r2SCAN+D3(BJ) gives C14H12N2S4 [P-1] a density of 1.601 g/cc, an average nearest-neighbour interatomic distance of 1.199 Å, a lattice parameter along the a axis of 4.388 Å, a b of 8.928 Å, a c lattice constant of 9.302 Å and an average first-shell bond length around the S site of 1.695 Å.

r²SCAN gives ZrTi2V [P4/mmm] a density of 5.575 g/cc, an average nearest-neighbour interatomic distance of 2.767 Å, a lattice parameter along the a axis of 3.257 Å, a c lattice constant of 6.678 Å and a ⟨d_NN⟩ (V site, 8-fold coordination) of 2.680 Å.

r²SCAN predicts that PbZnS2 [P3m1] has a density of 5.334 g/cc, an average nearest-neighbour interatomic distance of 2.461 Å, a lattice parameter along the a axis of 3.898 Å, a c lattice constant of 7.964 Å and a ⟨d_NN⟩ (Zn site, 4-fold coordination) of 2.366 Å.

r²SCAN gives In2BiS [R-3m] a density of 7.381 g/cc, an average nearest-neighbour interatomic distance of 2.935 Å, a lattice parameter along the a axis of 4.153 Å, a c lattice constant of 21.27 Å and a ⟨d_NN⟩ (S site, 6-fold coordination) of 2.885 Å.

HSE06 predicts that Cs2RbAsF6 [Fm-3m] (under biaxial strain of -2.4% in the (110) plane) has a density of 4.290 g/cc, an average nearest-neighbour interatomic distance of 2.347 Å, a minimum first-shell distance around Rb of 2.607 Å, a maximum first-shell Rb–neighbour separation r_max of 2.695 Å and a lattice strain perpendicular to the (110) planes of 2.432 %.

PBEsol predicts that LaPd3B [Pm-3m] (remark: doubtful) has a density of 9.478 g/cc, an average nearest-neighbour interatomic distance of 2.354 Å, a lattice parameter along the a axis of 4.347 Å and a ⟨d_NN⟩ (La site, 12-fold coordination) of 3.074 Å. In the lab, it shows a = 4.229 Å (diffraction).

r²SCAN predicts that LiNbIrAl [P4/nmm] has a density of 8.727 g/cc and an average nearest-neighbour interatomic distance of 2.601 Å.

r²SCAN gives In2AlBN4 [Pm] a density of 5.862 g/cc, an average nearest-neighbour interatomic distance of 1.799 Å, a lattice parameter along the a axis of 5.018 Å, a b of 3.198 Å, a c lattice constant of 5.711 Å and a cell angle beta (conventional cell) of 91.53 deg.

r²SCAN predicts that Ti3Ru [Pm-3n] has a density of 6.499 g/cc, an average nearest-neighbour interatomic distance of 2.574 Å, a lattice parameter along the a axis of 5.001 Å and a ⟨d_NN⟩ (Ti site, 14-fold coordination) of 2.906 Å.

HSE06+D3 gives GeBr4 [C2/c] a density of 3.359 g/cc, an average nearest-neighbour interatomic distance of 2.277 Å, a lattice parameter along the a axis of 12.57 Å, a b of 5.963 Å, a c lattice constant of 11.66 Å and a cell angle beta (conventional cell) of 117.5 deg.

PBEsol predicts that Sc4FePt [P4/mmm] has a density of 6.208 g/cc, an average nearest-neighbour interatomic distance of 2.721 Å, a lattice parameter along the a axis of 3.154 Å and a ⟨d_NN⟩ (Pt site, 8-fold coordination) of 2.776 Å.

r²SCAN predicts that BaPbBi2 [Cmcm] has a density of 8.604 g/cc, an average nearest-neighbour interatomic distance of 3.294 Å, a lattice parameter along the a axis of 5.001 Å, a b of 12.86 Å, a c lattice constant of 9.153 Å and a ⟨d_NN⟩ (Pb site, 9-fold coordination) of 3.510 Å.

r²SCAN predicts that WHf3S4Se4 [Cm] (Cm-type order, 33% pairs of dissimilar atoms) has a density of 6.977 g/cc, an average nearest-neighbour interatomic distance of 2.517 Å, a lattice parameter along the a axis of 12.78 Å, a b of 7.180 Å, a c lattice constant of 12.73 Å and a cell angle beta (conventional cell) of 108.5 deg.

PBEsol predicts that Mg3Cd2ZnTe6 [P3m1] has a density of 4.762 g/cc, an average nearest-neighbour interatomic distance of 2.754 Å, a lattice parameter along the a axis of 4.518 Å, a c lattice constant of 22.27 Å and a ⟨d_NN⟩ (Te site, 4-fold coordination) of 2.773 Å.

r²SCAN gives Si4Ge7C5 [Pm] a density of 4.471 g/cc, an average nearest-neighbour interatomic distance of 1.966 Å, a lattice parameter along the a axis of 5.225 Å, a b of 3.146 Å, a c lattice constant of 15.59 Å and a cell angle beta (conventional cell) of 99.37 deg.

r²SCAN predicts that Ga5N2PSb2 [R3m] has a density of 5.510 g/cc, an average nearest-neighbour interatomic distance of 2.199 Å, a lattice parameter along the a axis of 3.777 Å, a c lattice constant of 47.64 Å and a ⟨d_NN⟩ (Sb site, 4-fold coordination) of 2.567 Å.